compound	symmetry	case	method	remark	result	experiment
Gd<sub>2</sub>CoAl<sub>4</sub>Si<sub>2</sub>	I4/mmm	-	MACE-MPA-0 (machine-learned potential)	-	lowest optical phonon at the zone centre (negative if imaginary) 81.01 cm⁻¹	-
Zr2V2B3	C2/m	-1% biaxial strain in the (010) plane	r2SCAN meta-GGA	-	volume 13.5 Å³/atom	-
Hf<sub>4</sub>Zr<sub>2</sub>GaBi<sub>2</sub>	Amm2	-	SCAN+rVV10	-	formation energy -0.48 eV/atom	-
LuAg<sub>5</sub>	C2/m	-	r2SCAN meta-GGA	-	bulk modulus 93 GPa	-
LaNiO<sub>3</sub>	Imma	-	PBEsol+DMFT	-	largest lasting moment of a d shell in the paramagnet 0.535 μB; largest instantaneous moment of a d shell 1.342 μB; mass enhancement of the quasiparticles 2.605	-
Ni<sub>2</sub>Se<sub>3</sub>	R-3	-	PET-OMat-S (machine-learned potential)	-	volume 17.4 Å³/atom	-
MoCo3Si5	P3m1	-	DFT (PBEsol)	-	density of states within about 0.2 eV of the Fermi level 0.233 states/eV per atom; shear modulus (Hill average) 89.65 GPa; Young's modulus (Hill average) 234.2 GPa; elastic constant C11 329.1 GPa; elastic constant C12 144.9 GPa; elastic constant C13 133.1 GPa	-
θ-Al<sub>2</sub>Cu	-	-	DFT (PBEsol)	-	density of states within about 0.2 eV of the Fermi level 0.343 states/eV per atom; shear modulus (Hill average) 43.43 GPa; Young's modulus (Hill average) 115.0 GPa; elastic constant C11 182.5 GPa; elastic constant C12 77.27 GPa; elastic constant C13 66.06 GPa	shear modulus = 41.4 GPa (4.2 K, ultrasonic pulse-echo), Young's modulus = 105 GPa (body-centred tetragonal)
hafnium germanate (HfGeO<sub>4</sub>)	P2<sub>1</sub>/c	-	MACE-MPA-0 (machine-learned potential)	-	bulk modulus 185 GPa	HfGeO4 (I41/a): bulk modulus = 242 GPa (high-pressure angle-dispersive powder X-ray diffraction)
Sc2OS2	P4/nmm	-	r²SCAN+D3(BJ)	-	volume 17.0 Å³/atom	-
Ba<sub>3</sub>Sn<sub>2</sub>O<sub>7</sub>	Cmmm	-	rigid-ion Morse (force field)	without LO-TO splitting	highest zone-center phonon 742 cm-1	-
Zn<sub>5</sub>In<sub>2</sub>O<sub>8</sub>	I-4m2	-	HSE06 hybrid DFT	-	density 5.559 g/cm³; mean distance to the nearest neighbour 1.974 Å; lattice constant a 6.527 Å; lattice constant c 9.598 Å; mean distance from the O site to its first shell of neighbours 2.014 Å	-
SrNbF<sub>6</sub>	Fm-3m	-	DFT-LDA	-	volume 20.1 Å³/atom	-
VMo<sub>3</sub>S<sub>7</sub>Se	P3m1	-	r²SCAN+D3(BJ)	-	density of states within about 0.4 eV of the Fermi level 0.104 states/eV per atom; spin polarisation near the Fermi level -45.62 %; shear modulus (Hill average) 38.02 GPa; Young's modulus (Hill average) 93.18 GPa; elastic constant C11 216.4 GPa; elastic constant C12 57.17 GPa	-
TaMoRh<sub>8</sub>	Cmmm	+2% (001) biaxial strain	DFT-LDA	-	density of states within about 0.2 eV of the Fermi level 1.176 states/eV per atom	-
V5OsSi2	P-4m2	-	PET-OMat-S (machine-learned potential)	without LO-TO splitting	highest zone-center phonon 376 cm-1	-